| crystal | space group | system | theory | remark | result | observed |
|---|---|---|---|---|---|---|
| As1 Li2 N1 Pb1 | #123 | +1% biaxial strain in the (001) plane | rSCAN | - | volume 16.3 Å³/atom | - |
| Hf3 O9 Pb1 Sr2 | #123 | at 4 GPa | LAK | - | mean electron mass 0.81 m_e | - |
| B2 ruthenium aluminide | - | -0.5% biaxial strain in the (111) plane | GGA-PBE | - | density of states within about 0.2 eV of the Fermi level 0.783 states/eV per atom; mean Fermi velocity 5.606 10⁵ m/s; energy relative to the unstrained cell 0.807 meV/atom; mean in-plane stress, positive in tension -2.105 GPa | - |
| Fe2 Ni1 | #65 | - | GGA-PBE | - | density of states within about 0.4 eV of the Fermi level 1.051 states/eV per atom; spin polarisation near the Fermi level -43.71 %; largest spin moment on one atom 2.567 μB; energy relative to the I4/mmm order 25.90 meV/atom | - |
| Ge2 Pb1 Si1 | #156 | -0.75% uniaxial strain along [0001] | r²SCAN | - | mean transverse strain 0.139 % | - |
| Bi1 In2 P1 | #160 | - | GGA-PBE | - | density of states within about 0.2 eV of the Fermi level 0.151 states/eV per atom; mean Fermi velocity 3.773 10⁵ m/s | - |
| Pb2HfTiO6 | Fm-3m | -1% biaxial strain in the (001) plane | r²SCAN | - | density 9.495 g/cm³; mean distance to the nearest neighbour 2.135 Å; shortest distance from Ti to its first shell of neighbours 1.942 Å; longest distance from Ti to its first shell of neighbours 1.983 Å; strain normal to the (001) plane 0.718 % | - |
| Cu6 Ni1 Pt1 | #225 | - | r²SCAN | - | density of states at the Fermi level 0.459 states/eV per atom; shear modulus (Hill average) 57.99 GPa; Young's modulus (Hill average) 157.4 GPa; elastic constant C11 222.5 GPa; elastic constant C12 164.2 GPa; elastic constant C44 91.61 GPa | - |
| InGaS2 | P-6m2 | - | r2SCAN+D3(BJ) | - | bulk modulus 34 GPa | - |
| Ge1 O4 Sn1 | #14 | -0.8% biaxial strain in the (001) plane | PBE+D3(BJ) | - | calculated smallest direct gap 0.834 eV | - |
| Ge5 Si3 | #156 | -1.2% biaxial strain in the (0001) plane | GFN1-xTB (tight binding) | - | volume 23.0 Å³/atom | - |
| B2 cobalt aluminide | - | - | PET-OMAD-S (machine-learned potential) | - | volume 11.2 Å³/atom | - |
| B1 Cd1 Na1 O3 | #15 | on the lattice of NaMgBO3 | HSE06@PBE | - | calculated smallest direct gap 4.894 eV | - |
| Co3PdB2 | Fmm2 | -1.5% uniaxial strain along [001] | RPBE | - | calculated band gap 0.00 eV | - |
| Mg4SeTe3 | P3m1 | - | HSEsol | - | calculated smallest direct gap 2.664 eV | - |
| WSe2 (tungsten diselenide) | - | two-dimensional crystal | HSE03 | - | work function 4.37 eV | - |
| Se1 Te3 Zn4 | #115 | - | GGA-PBEsol | - | elastic constant C13 42.87 GPa; elastic constant C33 73.12 GPa; elastic constant C44 32.98 GPa; Poisson's ratio (Hill average) 0.300; longitudinal speed of sound in a polycrystal 3.909 km/s; transverse speed of sound in a polycrystal 2.091 km/s | - |
| O8 Sc2 Ta1 V1 | #82 | -3% biaxial strain in the (001) plane | r²SCAN | - | volume 10.3 Å³/atom | - |
| Ga2 Ge2 Te5 | #164 | - | rev-vdW-DF2 | - | lattice constant a 4.121 Å; lattice constant c 16.62 Å; density 6.268 g/cm³; mean distance to the nearest neighbour 2.841 Å | - |
| MnSi | P213 | on the lattice of RhSi | GGA-PBE | - | lowest optical phonon at the zone centre (negative if imaginary) 167.3 cm⁻¹ | - |
| Al2 In2 N3 Sb1 | #156 | at 2 GPa | r2SCAN+D3(BJ) | - | calculated band gap 0.00 eV | - |
| MoO3 (molybdenum trioxide) | #63 | -1.6% biaxial strain in the (010) plane | rev-vdW-DF2 | - | volume 12.6 Å³/atom | unstrained MoO3 (Pnma): volume = 12.68 Å³/atom (293 K, diffraction) |
| Al4 Ni1 Ru1 | #166 | - | MACE-MPA-0 (machine-learned potential) | - | volume 16.2 Å³/atom | - |
| PbGa2O4 | Cc | +1.5% biaxial strain in the (001) plane | GGA-PBE | - | lattice constant a 5.423 Å; lattice constant b 9.673 Å; lattice constant c 8.649 Å; density 6.013 g/cm³; mean distance to the nearest neighbour 1.931 Å; shortest distance from Pb to its first shell of neighbours 2.305 Å | - |
| Ge2 S1 Se1 | #12 | - | MACE-MPA-0 (machine-learned potential) | - | shear modulus (Hill average) 32.42 GPa; Young's modulus (Hill average) 83.31 GPa | - |
| Al1 B1 N2 | #156 | -1.6% biaxial strain in the (0001) plane | GGA-PBEsol | without LO-TO splitting | top optical phonon 1024 cm-1 | - |
| Pb3HfNb2O9 | Cmmm | +1.2% biaxial strain in the (001) plane | GGA-PBEsol | - | density of states within about 0.4 eV of the Fermi level 0.312 states/eV per atom; mean in-plane stress, positive in tension 4.374 GPa | - |
| Rb (rubidium) | #141 | - | GGA-PBE | - | density of states within about 0.2 eV of the Fermi level 0.883 states/eV per atom; mean Fermi velocity 6.275 10⁵ m/s | - |
| Se4 Ti1 Zr1 | #164 | - | LDA | - | elastic constant C33 67.85 GPa; elastic constant C44 20.09 GPa; Poisson's ratio (Hill average) 0.224 | - |
| Mo3WTe8 | Imm2 | - | rev-vdW-DF2 | doubtful | hole mass (harmonic mean over directions) 1.525 m_e | - |
| BiFeO3 | Pm-3m | - | MACE-MPA-0 (machine-learned potential) | - | volume 12.3 Å³/atom | BiFeO3 (R3c): volume = 12.47 Å³/atom (295 K, diffraction) |
| Ge3 O9 Sb2 | - | two-dimensional crystal, +1.5% uniaxial strain in its plane, at right angles to a shortest lattice vector, other dimensions held | r²SCAN | - | mean distance to the nearest neighbour 1.775 Å; height between the outermost atoms 4.795 Å; shortest distance from O to its first shell of neighbours 1.744 Å; longest distance from O to its first shell of neighbours 1.947 Å | - |